DFT results

Calculations on Fe3ZnC in R-3m with DFT (r2SCAN) yield a formation energy of 0.09 eV per atom.

With DFT (r2SCAN), we obtain for Y3Pd2PtAl3 in P-62m (spin-paired calculation) a theoretical band gap of 0.00 eV.

Calculations on RbMn2F6 in Imma with r2SCAN+U yield a magnetic moment of 1.00 μB per atom.

With DFT (r2SCAN), we obtain for Li2AlBO4 in I-4 a volume of 8.6 Å³ per atom. Measurements on Li2AlBO4 (P21/c) find a volume of 10.18 Å³/atom (293 K, diffraction).

With DFT (PBE), we obtain for Heusler Cu2MnIn a largest atomic moment of 3.65 μB, a magnetisation of 0.73 T, a size of the spin polarisation at Fermi level of 12 % and a lead of parallel spins over the best other order of 80 meV per magnetic atom. Experiment gives it a saturation magnetisation of 0.77 T (low temperature, T to 0 K).

Calculations on W7Al2 in I4/mmm (spin-paired calculation) with DFT (r2SCAN) yield a volume of 15.6 Å³ per atom.

Calculations on RbCr2F6 in P2/m with r2SCAN+U yield a magnetic moment of 0.00 μB per atom.

With DFT (r2SCAN), we obtain for TiV4PdSb2 in P-4m2 a density of 7.82 g/cm³, an energy above competing phases of 128 meV/atom, a cohesive energy of 4.34 eV/atom and a states at Fermi level of 0.62 per eV per atom.

With DFT (r2SCAN), we obtain for NbB2 in P63/mmc a magnetic moment of 0.24 μB per atom.

Calculations on antiperovskite Ba3SnO with DFT (r2SCAN) yield a shear modulus of 28 GPa and a Young's modulus of 68 GPa.

Calculations on Sc2Al in I4/mmm (no spin) with DFT (r2SCAN) yield a formation energy of -0.31 eV per atom.

Calculations on K2MnIrO6 in Fm-3m with DFT (r2SCAN) yield a theoretical band gap of 0.00 eV.

Calculations on laitakarite (Bi4Se3) with r2SCAN+rVV10 yield a volume of 30.6 Å³ per atom. Experiment gives it a volume of 30.08 Å³/atom (diffraction).

With DFT (r2SCAN), we obtain for HgGa2GeP4 in I-42m a theoretical band gap of 1.39 eV.

Calculations on MgIn2Te4 in I-42m with rev-vdW-DF2 yield a magnetic moment of 0.00 μB per atom.

With r2SCAN+rVV10, we obtain for GdPtCu3Zn in R3m a magnetic moment of 0.00 μB per atom.